We ran vdW-DF2 on tetragonal tungsten disilicide and found that its B0 is 176 GPa. As measured, it has a bulk modulus of 222 GPa.
We ran optB88-vdW, Reuss's bound, as under hydrostatic pressure on hcp cadmium and found that its B0 is 39 GPa. Measurements on it find a bulk modulus of 46.74 GPa (hexagonal close-packed).
We ran optB86b-vdW, under hydrostatic pressure on tetragonal terbium phosphate and found that its B0 is 146 GPa.
When Zr₂InC MAX phase in P6₃/mmc is calculated with DFT (PBE), the B0 is 119 GPa. Experiment gives it a bulk modulus of 127 GPa (211 MAX phase, hexagonal, powder, high-pressure XRD in DAC).
When cesium thiocyanate in Pnma is calculated with r2SCAN meta-GGA, the B0 is 13 GPa. In the lab, it shows a bulk modulus of 13.2 GPa (adiabatic).
When ferroelectric sodium nitrite (on the r2SCAN structure) is calculated with RPA (remark: Reuss's bound; only a stand-in for this quantity), the B0 is 29 GPa. Experimentally, it has a bulk modulus of 21.9 GPa (single crystal, diamond-anvil single-crystal XRD).
When ilmenite iron(II) titanate is calculated with r2SCAN+rVV10, the B0 is 207 GPa. Measurements on it find a bulk modulus of 170 GPa (ilmenite).
When Bi2ZnB2O7 in Pba2 is calculated with LAK, the B0 is 102 GPa.
We ran PET-OMat, Reuss's bound at 300 K, on a structure that the potential relaxed and DFT didn't on ReB4 in P63/mmc and found that its B0 is 269 GPa.
When GdAlO3 perovskite in Pnma is calculated with vdW-DF-cx, the B0 is 196 GPa. Measurements on it find a bulk modulus of 203 GPa (perovskite, isotropic aggregate).
We ran MS2 on epsilon-iron monosilicide in P2₁3 and found that its B0 is 247 GPa. In the lab, it shows a bulk modulus of 168.9 GPa (ultrasonic interferometry with synchrotron X-rays).
When TmPO4 in I41/amd is calculated with BLYP, Reuss's bound, as under hydrostatic pressure, the B0 is 130 GPa. As measured, it has a bulk modulus of 144 GPa (zircon, 300 K, high-pressure XRD).